Q: What does BEEF-vdW give for CsBa2SnS4Cl (space group P21/c)?
A: The average volume per atom is 32.8 Å^3/atom.
When it is measured, the volume is 30.44 Å³/atom (153 K, diffraction).

Task: estimate the HSEsol result for chalcopyrite AgGaS2 (space group I-42d).
Answer: calculated smallest direct band-gap energy Eg,dir 2.18 eV
When AgGaS2 (I-42d) is measured, the band gap is 2.73 eV.

Q: What does r2SCAN-L give for Cs2Hg6S7 (space group P42nm)?
A: The average volume per atom is 28.4 Å^3/atom.
Experiment gives Cs2Hg6S7 (P42nm) a volume of 27.62 Å³/atom (215 K, diffraction).

Q: What does r2SCAN+D3 give for BaY2CuO5 (space group Pnma)?
A: The m_spin(Cu) is 0.63 Bohr magnetons.
Experimentally, BaY2CuO5 (Pnma) has an ordered moment of 0.55 μB (orthorhombic Pnma, for Cu, neutron diffraction).